Calculated properties

r2SCAN+rVV10 predicts that Ba3ZnIn [Cmcm] has an average volume per atom of 41.2 Å^3/atom. r2SCAN+rVV10 gives a configurationally random alloy of GaInSb (Ga fraction 0.378) [#216] an average volume per atom of 32.2 Å^3/atom. r²SCAN predicts that Zr3Hg [#223] has an average volume per atom of 21.8 Å^3/atom. Experiment gives it a volume of 21.48 Å³/atom (diffraction). r²SCAN gives a configurationally random alloy of Cu0.75Ag2.25PSe4 [#31] an average volume per atom of 23.4 Å^3/atom. r²SCAN predicts that a configurationally random alloy of La3Nb0.2Sb0.8O7 [#63] has an average volume per atom of 15.0 Å^3/atom. r²SCAN gives a random alloy of Gd1.75La0.25CuO4 [I4/mmm] an average volume per atom of 13.1 Å^3/atom. r2SCAN+U gives a configurationally random alloy of LaTi0.875Ga0.125O3 [#62] an average volume per atom of 12.5 Å^3/atom. r²SCAN gives alpha-titanium(II) oxide [#12] an average volume per atom of 10.7 Å^3/atom. When TiO (C2/m) is measured, the volume is 10.80 Å³/atom (diffraction). r²SCAN predicts that Sc5SeS5 [#12] has an average volume per atom of 19.6 Å^3/atom. r²SCAN gives Sc5Zr4N10 [C2/m] an average volume per atom of 12.2 Å^3/atom. r²SCAN gives TiV8 [C2/m] an average volume per atom of 14.1 Å^3/atom. r2SCAN+U gives bismuth iron oxide [#160] an average volume per atom of 13.0 Å^3/atom. As measured, BiFeO3 (R3c) has a volume of 12.47 Å³/atom (295 K, diffraction). r²SCAN gives a random alloy of Fe0.5V0.5Pd3 [Pm-3m] an average volume per atom of 14.4 Å^3/atom. r²SCAN gives ZnTi6N4 [#63] an average volume per atom of 11.2 Å^3/atom. r²SCAN gives a configurationally random alloy of Cd0.25Zn0.75GeP2 [#122] an average volume per atom of 20.5 Å^3/atom. r²SCAN gives a random alloy of Ti3Ga0.25Ge0.75C2 [P63/mmc] an average volume per atom of 12.3 Å^3/atom. r²SCAN gives Ca2CuFeO3Se [P4/nmm] an average volume per atom of 14.1 Å^3/atom. r2SCAN+rVV10 gives Li2PaBr6 [#162] an average volume per atom of 28.7 Å^3/atom. r²SCAN gives a configurationally random alloy of (Gd0.75Bi0.25)2Sn2O7 [#227] (remark: The cell didn't keep the structure that is given, since the atoms of one kind of site moved 0.09 Å together, so its values are those of a distorted form) an average volume per atom of 13.2 Å^3/atom. r2SCAN+rVV10 gives Ba6Pt2As [#12] an average volume per atom of 46.8 Å^3/atom. r2SCAN+rVV10 gives AsP [#12] an average volume per atom of 21.6 Å^3/atom. r²SCAN predicts that Y3GaS6 [Cmc21] has an average volume per atom of 22.9 Å^3/atom. r²SCAN predicts that a configurationally random alloy of Fe0.5Mn0.5Al6 [#63] has an average volume per atom of 14.9 Å^3/atom. r2SCAN+rVV10 predicts that rock-salt SnTe [Fm-3m] has an average volume per atom of 31.7 Å^3/atom. In the lab, it shows a volume of 31.55 Å³/atom (diffraction).